DFT (LDA) gives ScAs3Te6 (R3m) a volume of 27.2 Å^3/atom.

In the lab, Mn3ZnN (Pm-3m) shows a volume of 11.88 Å³/atom (diffraction). mBEEF gives antiperovskite Mn3ZnN (Pm-3m) a volume of 12.3 Å^3/atom.

rev-vdW-DF2 gives YbNi4Cd (#216) (under biaxial strain of -3% in the (111) plane) a volume of 13.3 Å^3/atom.

DFT (LDA) predicts that MgTlF3 (Pm-3m) (at 2 GPa) has a volume of 12.5 Å^3/atom.

vdW-DF3-opt1 gives Hf5Pd (P4/mmm) a volume of 20.1 Å^3/atom.

vdW-DF3-opt1 predicts that Zr3PdAl3Si2 (#189) has a volume of 16.9 Å^3/atom.

DFT-r2SCAN predicts that TiRu3RhAl3 (Amm2) has a volume of 13.5 Å^3/atom.

MS2 gives MgTiGa2 (#123) (uniaxially strained by -0.8% along [001]) a volume of 16.1 Å^3/atom.

PET-OMAD-S (machine-learned potential) predicts that BaZrN2 (#129) has a volume of 17.9 Å^3/atom.

DFT-r2SCAN gives KRb3F8 (#71) a volume of 18.1 Å^3/atom.

PET-OMat-S (machine-learned potential) predicts that Al3AsSb2 (#156) (under 0.5 GPa) has a volume of 27.7 Å^3/atom.

r2SCAN+D3(BJ) predicts that AgHSe (Aem2) has a volume of 20.0 Å^3/atom.

PET-OMAD-S (machine-learned potential) gives SrCaAg2 (#123) a volume of 26.2 Å^3/atom.

PET-OMAD-S (machine-learned potential) gives TiGe3C4 (#156) a volume of 12.2 Å^3/atom.

MACE-MPA-0+D3(BJ) (machine-learned potential) gives InGa5Sb6 (#156) a volume of 29.6 Å^3/atom.

GFN1-xTB (tight binding) gives Ge5Si3 (#8) (under biaxial strain of +2% in the (010) plane) a volume of 24.1 Å^3/atom.

HSE06+D3(BJ) predicts that In3GaSe3S (#160) (under 3 GPa) has a volume of 24.5 Å^3/atom.

DFT-PBEsol predicts that In2Al2AsSb3 (#115) has a volume of 30.2 Å^3/atom.

DFT-HSE06 gives TaPd5 (#65) (under biaxial strain of +2.4% in the (010) plane) a volume of 15.4 Å^3/atom.

CHGNet 0.3.0 (machine-learned potential) predicts that BaMnWO6 (#149) has a volume of 15.1 Å^3/atom.

mBEEF gives Ta2VB4 (Immm) a volume of 9.7 Å^3/atom.

mBEEF gives ScAsO4 (#88) a volume of 10.6 Å^3/atom.

GAM gives In2GaAl2Sb5 (#160) a volume of 33.9 Å^3/atom.

DFT-PBEsol gives GaO (Imm2) (+0.5% uniaxial strain along [010]) a volume of 15.4 Å^3/atom.

vdW-DF-cx gives LuInGa2N4 (#82) a volume of 13.6 Å^3/atom.

DFT-r2SCAN gives Zr2Ag3 (#129) (under biaxial strain of -2% in the (100) plane) a volume of 19.2 Å^3/atom.

DFT-PBEsol gives Cs2KCu3As2 (#166) a volume of 28.1 Å^3/atom.

In the lab, Fe3O4 (Fd-3m) at ambient pressure shows a volume of 10.57 Å³/atom (diffraction). DFT-HSE06 gives magnetite (Fe3O4) (under 15 GPa) a volume of 10.1 Å^3/atom.

PET-MAD-S 1.6 (machine-learned potential) predicts that MgCN2 (#166) has a volume of 10.9 Å^3/atom.

HSE12 gives NiPt2Co (P4/mmm) a volume of 13.8 Å^3/atom.

When MgTiO3 (R-3) is measured, the volume is 10.26 Å³/atom (diffraction). DFT-PBEsol predicts that MgTiO3 (#155) has a volume of 10.7 Å^3/atom.

PET-OMAD-S (machine-learned potential) gives GeSi3 (#156) (under biaxial strain of +2.4% in the (0001) plane) a volume of 21.4 Å^3/atom.